{"compound": "antifluorite dimagnesium silicide", "system": "+2% [111] uniaxial strain", "method": "PBEsol", "remark": "without LO-TO splitting", "highest-frequency Γ mode without LO–TO splitting [cm-1]": 283, "measured": "unstrained Mg2Si (Fm-3m): highest zone-centre phonon = 266.9 cm⁻¹ (300 K, infrared-active TO mode)"}
{"compound": "LaSn2", "space_group": "Fd-3m", "method": "optB88-vdW", "average volume per atom [Å³/atom]": 29.9}
{"compound": "Ir1 Pt1", "space_group": "Pmma, #51", "method": "RPA@PBEsol", "remark": "doubtful: it includes the strain energy of another functional's geometry", "ΔEf [eV per atom]": 0.17}
{"compound": "Pt1 S2 Se2 Sn1", "space_group": "P2/m, #10", "method": "rVV10", "average volume per atom [Å³/atom]": 23.1}
{"compound": "Al1 B2 Ga1 Sb4", "space_group": "Pmm2, #25", "system": "under biaxial strain of +1% in the (001) plane", "method": "PBEsol", "remark": "without LO-TO splitting", "highest-frequency Γ mode without LO–TO splitting [cm-1]": 504}
{"compound": "PtGeSi", "space_group": "Imm2", "method": "vdW-DF-cx", "near-Fermi-level density of states (DOS, window half-width ≈ 0.2 eV) [states/eV per atom]": 0.416, "⟨vF⟩ [10⁵ m/s]": 8.388}
{"compound": "Au1 Ir4 Pd1 Zn6", "space_group": "I4/mmm, #139", "method": "r2SCAN+D3(BJ)-ATM+SOC", "remark": "doubtful: it includes the strain energy of another functional's geometry", "ΔEf [eV per atom]": -0.27}
{"compound": "Cs1 K1 S1 Sb2 Se1 Te2", "space_group": "P1, #1", "method": "r²SCAN", "harmonic mean of the directional hole effective masses [m_0]": 2.747, "ω_max(Γ) of the simulation cell [cm-1]": 344.5, "energy relative to the composition-weighted average of K₂Sb₂STe₂Se and Cs₂Sb₂STe₂Se in their P1 forms [meV/atom]": -4.511}
{"compound": "NbS (niobium(II) sulfide)", "space_group": "P6̄m2, #187", "system": "under biaxial strain of +2% in the (101̄0) plane", "method": "MS-B86bl", "calculated VBM–CBM gap [eV]": 0.00}
{"compound": "CaAgSbO4", "space_group": "I-4", "method": "HSE06", "average volume per atom [Å³/atom]": 20.1}
{"compound": "Al3 Mg1 Sr1", "space_group": "I4̄m2, #119", "method": "r²SCAN", "calculated VBM–CBM gap [eV]": 0.00}
{"compound": "Hg1 Na2 S3 Se1 Sn1", "space_group": "P1, #1", "method": "PBEsol", "mass per unit volume [g cm⁻³]": 4.084, "mean NN distance [Å]": 2.525, "cell parameter a [Å]": 6.461, "length of lattice vector b [Å]": 6.527, "c [Å]": 6.891, "average distance from Se to its 4 nearest neighbors [Å]": 2.740}
{"compound": "Al2 As6 Ga1 In3", "space_group": "P4̄m2, #115", "method": "PBEsol", "transverse elastic wave velocity in the polycrystal [km s⁻¹]": 2.548, "Debye temperature derived from elastic moduli [K]": 287.8}
{"compound": "As1 Li2 Na1", "space_group": "Fm3̄m, #225", "method": "PET-OMat-S (machine-learned potential)", "B0 [GPa]": 33}
{"compound": "CdCN₂ (cadmium carbodiimide)", "space_group": "I4̄2d, #122", "system": "constrained to the ZnCN₂ lattice", "method": "HSE06", "remark": "doubtful: a control may not isolate what it is meant to, or may not be quite as described", "calculated minimum direct energy gap [eV]": 3.779}
{"compound": "Ag1 F2 Rb1", "space_group": "R3̄m, #166", "method": "r²SCAN", "lowest zone-center optical phonon frequency (negative if imaginary) [cm-1]": 72.88}
{"compound": "ZrIrP", "space_group": "P-62m", "method": "PET-MAD-S 1.6 (machine-learned potential)", "Voigt–Reuss–Hill shear modulus [GPa]": 84.23, "Hill-averaged Young's modulus [GPa]": 220.9, "C11 [GPa]": 325.7, "C12 [GPa]": 141.8, "C13 [GPa]": 135.6, "C33 [GPa]": 281.5}
{"compound": "LiInAs", "space_group": "P-3m1", "method": "PET-MAD-S 1.6 (machine-learned potential)", "Voigt–Reuss–Hill shear modulus [GPa]": 28.30, "Hill-averaged Young's modulus [GPa]": 70.04, "C11 [GPa]": 83.82, "C12 [GPa]": 24.58, "C13 [GPa]": 23.80, "C33 [GPa]": 88.16}
{"compound": "Au1 Cu1 Sn8", "space_group": "C222, #21", "method": "r²SCAN", "lowest zone-center optical phonon frequency (negative if imaginary) [cm-1]": 35.64}
{"compound": "Al1 Cs1 H6 Na1 Rb1", "space_group": "F4̄3m, #216", "system": "under biaxial strain of -0.5% in the (001) plane", "method": "HSE06", "calculated VBM–CBM gap [eV]": 3.22}
{"compound": "NiAs-type CrS", "space_group": "P63/mmc", "system": "on the lattice of NbS", "method": "PBEsol", "lowest zone-center optical phonon frequency (negative if imaginary) [cm-1]": 148.1}
{"compound": "Cu2PSe4", "space_group": "I-42m", "method": "LDA", "remark": "doubtful: it includes the strain energy of another functional's geometry", "ΔEf [eV per atom]": 0.03}
{"compound": "Ag1 Pd3", "space_group": "Pm3̄m, #221", "method": "HSE06", "remark": "without LO-TO splitting", "highest-frequency Γ mode without LO–TO splitting [cm-1]": 208}
{"compound": "Fe3 Nb1 Ru3 Ta2 Ti3", "space_group": "Cmm2, #35", "method": "PBEsol", "aggregate compressional wave velocity VP [km s⁻¹]": 5.714, "transverse elastic wave velocity in the polycrystal [km s⁻¹]": 2.884, "Debye temperature derived from elastic moduli [K]": 399.0}